ordered Mo0.5W0.5Se2 (space group P-3m1), +2.4% uniaxial deformation along [11-20], cell otherwise fixed | GFN1-xTB (tight binding) | hole conductivity effective mass (directional harmonic mean) 0.741 mₑ | strain energy E_s 5.022 meV per atom | stress along the uniaxial loading direction (positive for tension) 3.366 GPa
indium monoselenide, freestanding sheet | DFT (PBEsol) | CBM depth below vacuum 3.9 eV
ordered Sc0.5In0.5N (space group R-3m), under biaxial strain of -0.75% in the (0001) plane | AM05 | computed lowest direct band-gap energy E_dir 2.453 eV
ordered Ga0.6Al0.4As0.4Sb0.6 (space group Cm) | DFT (PBEsol) | ΔE_f -0.2 eV atom⁻¹
strontium selenite (space group P2_1/m) | DFT (PBEsol) | Hill-averaged shear modulus G_H 26.69 GPa | isotropic Young's modulus in the Voigt–Reuss–Hill (VRH) scheme 69.06 GPa | Poisson's ratio ν_H in the Hill approximation 0.294 | v_L (polycrystal) 4.391 km s⁻¹ | transverse acoustic velocity v_T in polycrystalline form 2.374 km s⁻¹
Heusler MnRh2Ge (space group Fm-3m) | PET-OMat-S (machine-learned potential) | ΔE_f -0.4 eV atom⁻¹
AgS (space group F-43m) | DFT (PBE) | ΔE_f 0.2 eV atom⁻¹
IrNbS (space group Pmn21) | DFT (PBE) | hole conductivity effective mass (directional harmonic mean) 0.435 mₑ
hafnium germanate (space group P-4m2) | DFT (PBEsol) (remark: doubtful) | hole conductivity effective mass (directional harmonic mean) 1.675 mₑ
GaB3N2P2 (space group Pmm2) | PET-OMAD-S+D3(BJ) (machine-learned potential) | ΔE_f -0.1 eV atom⁻¹
BaTiO3 (space group Amm2) | RPBE | volume 14 Å3/atom [expt.: volume = 12.85 Å³/atom (diffraction)]
Fe4Co (space group R-3m) | PET-MAD-S 1.6 (machine-learned potential) | volume 10 Å3/atom